DFT results

GGA-PBEsol predicts that Sc5IrIn4 (P4/mmm) (-0.5% biaxial strain in the (001) plane) has a V/N of 20.5 Å3/atom.
LDA gives Ti2Si2O7 (C2/m) (+2.25% uniaxial strain along [010]) an electronic density of states near the Fermi level (within about 0.4 eV) of 0.553 states/eV per atom, a spin polarisation near the Fermi level of 63.22 % and a highest spin moment of any atom of 0.811 μB.
GGA-PBEsol predicts that PtNi4In (P-6m2) has an electronic density of states near the Fermi level (within about 0.2 eV) of 1.468 states/eV per atom, a spin polarisation near the Fermi level of -30.61 % and a highest spin moment of any atom of 0.318 μB.
r²SCAN gives Mg2CdSnSe4 (C2) a V/N of 23.0 Å3/atom.
r²SCAN gives SbAs3Te6 (P21/m) (+2.4% biaxial strain in the (001) plane) a conduction-band effective mass of 0.18 m0.
HSE06 predicts that RbFeF6 (R-3) (on the lattice of KFeF6) has a highest spin moment of any atom of 2.746 μB.
MS1 gives Rb2LaLuTe4 (P2/m) (remark: doubtful) a conduction-band effective mass of 0.51 m0.
HSE06 gives Zn2SnGeN4 (Pmn21) (+1.5% biaxial strain in the (010) plane) a longest Zn–X distance (X = first-shell neighbor) of 2.087 angstrom and a strain perpendicular to the (010) plane of -1.040 %.
GGA-PBEsol predicts that Li2NiBr5 (Cm) (+1.6% biaxial strain in the (010) plane, other dimensions held) has a net magnetization of 0.00 Bohr magnetons per atom.
r²SCAN gives Rh5Ge (C2/m) (+3% biaxial strain in the (001) plane, other dimensions held) a calculated E_gap of 0.00 eV.
GGA-PBEsol predicts that NbCu3 (Pm-3m) has a calculated density of 8.760 g/cm³, a mean nearest-neighbour distance of 2.669 angstrom, an a-axis lattice constant of 3.774 angstrom and an average nearest-neighbor distance at the 12-coordinate Cu site of 2.669 angstrom.
GAM predicts that ordered Sn0.5Ge0.5S0.25Se0.75 (I4/mmm) (at 4 GPa) has a V/N of 24.9 Å3/atom.
GGA-PBEsol gives BaTi4O9 (Pmmn) a conduction-band effective mass of 2.17 m0.
PET-OMat-S (machine-learned potential) predicts that Nb3WCo2Si4 (C2) has a polycrystalline shear modulus in the Voigt-Reuss-Hill approximation of 131.1 GPa, an E_VRH of 324.9 GPa, a Poisson's ratio (Voigt–Reuss–Hill average) of 0.239, a vL (polycrystal) of 6.822 km s⁻¹, a S-wave velocity of the polycrystalline material of 3.997 km s⁻¹ and a ΘD (elastic) of 547.3 K.
GFN1-xTB (tight binding) gives ordered Hf0.5Ti0.5VN2 (Pmm2) (+0.8% uniaxial strain along [001]) a V/N of 8.7 Å3/atom.
HSE06 gives pyrite-type GeN2 (Pa-3) (-1% biaxial strain in the (001) plane) a calculated E_gap of 4.01 eV.
PET-OMAD-S+D3(BJ) (machine-learned potential) predicts that Bi2AsSe2 (C2/m) (at 6 GPa) has a V/N of 22.9 Å3/atom.
Experimentally, MnO2 (P42/mnm) has an ordered moment of 2.34 μB (for Mn). HSE06 predicts that beta-MnO2 (P42/mnm) has a highest spin moment of any atom of 2.528 μB.
MACE-MPA-0 (machine-learned potential) predicts that V7Cr6 (R-3m) has a B0 of 182 GPa.
Experiment gives Bi2O3 (P-421c) a band gap of 2.58 eV (β, tetragonal). HSE06 gives Bi2O3 (P-42_1c) a calculated minimum vertical band gap of 2.822 eV.
GGA-PBEsol predicts that rhombohedral double perovskite NiLa2MnO6 has a V/N of 11.3 Å3/atom.
GGA-PBEsol gives Ag6Si2O7 (C2/m) a formation energy of -1.12 eV atom⁻¹.
rev-vdW-DF2 predicts that ZrSnTe4 (Cmc2_1) has a formation energy of -0.54 eV atom⁻¹.
MACE-MPA-0 (machine-learned potential) predicts that CuRuFeAl (F-43m) has a formation energy of -0.08 eV atom⁻¹.
Measurements on unstrained MnCoSi (Pnma) find a volume of 12.34 Å³/atom (diffraction). GGA-PBEsol gives orthorhombic MnCoSi (+2% uniaxial strain along [010]) a V/N of 11.5 Å3/atom.
LDA gives MnFe5In4 (P4/mmm) an electronic density of states near the Fermi level (within about 0.2 eV) of 1.367 states/eV per atom, a spin polarisation near the Fermi level of -47.31 %, a highest spin moment of any atom of 1.805 μB, a MAE per atom (> 0 for easy axis) of -0.091 meV per atom, a magnetocrystalline anisotropy constant K (K > 0 for an easy axis) of -1.055 MJ/m³ and a M_orb for the most magnetic atomic species of 0.076 μB.
MACE-MPA-0 (machine-learned potential) predicts that TaPt2Al5 (I4/mmm) (on the lattice of TaNi2Al5) has an elastic modulus C44 of 115.4 GPa, a Poisson's ratio (Voigt–Reuss–Hill average) of 0.340, a vL (polycrystal) of 6.123 km s⁻¹, a S-wave velocity of the polycrystalline material of 3.013 km s⁻¹ and a ΘD (elastic) of 418.3 K.
r²SCAN predicts that BaCu2S2 (I4/mmm) (+0.75% uniaxial strain along [110]) (remark: doubtful: the differences between the cells may be largely numerical noise or rounding; without LO-TO splitting) has a highest Γ-point phonon frequency of 295 cm^-1.
HSE06+BSE gives AsN9 (R-3) (on the lattice of SbN9) a binding energy of the first direct exciton of 2.263 eV and an optical gap (lowest bright exciton) of 3.499 eV.
PET-OMat-S (machine-learned potential) gives ordered KGeAs0.5Sb0.25P0.25 (Cm) a V/N of 29.0 Å3/atom.
HSE06 gives Bi2SbS2 (C2/m) (+4.5% biaxial strain in the (001) plane) a calculated E_gap of 0.66 eV.
SevenNet-l3i5 (machine-learned potential) gives Mo2Ga2C (P6_3/mmc) (+1.6% uniaxial strain along [0001]) an energy difference ΔE with respect to the unstrained lattice of 1.829 meV per atom and a uniaxial stress (+ tensile, − compressive) of 2.408 GPa.